SrIn5(10-10) (space group P6/mmm), t_film = 17.9 Å / DFT (r2SCAN) / DOS within ~0.2 eV of EF 0.559 states/eV per atom
Pd4Au2Cu5 (space group C2/m) / PET-OMat-S (machine-learned potential) / average volume per atom 14.3 Å³/atom
Ba2Sr2Zn, (001) film, about 13 Å thick, orientation given in the ordered crystal's axes, with europium in place of the outermost strontium / DFT (PBEsol) / mean nearest-neighbor separation 3.701 Å / separation of the outermost nuclei along the surface normal 9.666 Å / substituent–host nearest-neighbor distance in the film 4.156 Å
Ag7In3(100) (space group C2/m), t_film = 7.3 Å / DFT (PBEsol) / E_surf 0.95 J/m²
alpha-HgS / CAM-B3LYP / calculated maximum gap around the Fermi energy 5.273 eV / calculated energy separation between the highest filled and lowest empty states 5.273 eV [measured: band gap = 2.0 eV]
Ti3Fe2Al (space group P4/mmm), neutral Fe-on-Ti antisite (13-fold site), 24-atom cell, from the pure elements / MACE-MPA-0 (machine-learned potential) / defect formation enthalpy ΔHf 0.69 eV
In3Se2S (space group P3m1), neutral In-on-Se antisite defect (site 4 of 4), pure-element reservoirs, 48-atom supercell / r²SCAN+D3(BJ) (remark: doubtful) / defect formation enthalpy ΔHf 3.07 eV
MgPd4Sb (space group C2/m), neutral missing Pd atom (next to 3 Mg, 7 Pd and 2 Sb), cell size N_atoms = 36 / hybrid DFT (HSE06) / DOS within ~0.4 eV of EF 0.288 states/eV per atom
Ru3Co3Ge2Si4 (space group Amm2), neutral missing Ru atom (next to 2 Co, 4 Ge, 4 Ru and 4 Si), pure-element reservoirs, 36-atom supercell / optB88-vdW (remark: doubtful: it includes the strain energy of another functional's geometry) / defect formation enthalpy ΔHf 0.31 eV
FeRh2Al3 (space group P4/mmm), (110) surface, 8.3 Å film / HISS / net magnetic moment μ 0.39 μB/atom
Zr2MoGe2(100) (space group P4/mbm), t_film = 6.8 Å / vdW-DF3-opt2 (remark: doubtful: it includes the strain energy of another functional's geometry) / E_surf 2.46 J/m²
YHOS(010) (space group P2_1/m), t_film = 3.9 Å / DFT (PBEsol) / E_surf 0.63 J/m²
Cd2HgZnS4 (space group I-42m) / DFT (PBEsol) / incompressibility 65 GPa
MnAl, (100) film, about 8 Å thick (on the ordered crystal's own axes), with Sn for the outermost Al / DFT (r2SCAN) / DOS within ~0.2 eV of EF 0.594 states/eV per atom / spin polarization around the Fermi energy -34.26 % / maximum atom-resolved spin moment 3.681 Bohr magnetons
Y3AuZn2(11-20) (space group P-3m1), t_film = 10.0 Å / mBEEF / E_vac − EF 3.57 eV
Ta5Mo4Co (space group P4/mmm) / DFT (PBEsol) (remark: without LO-TO splitting) / ω_max(Γ) 246 cm^-1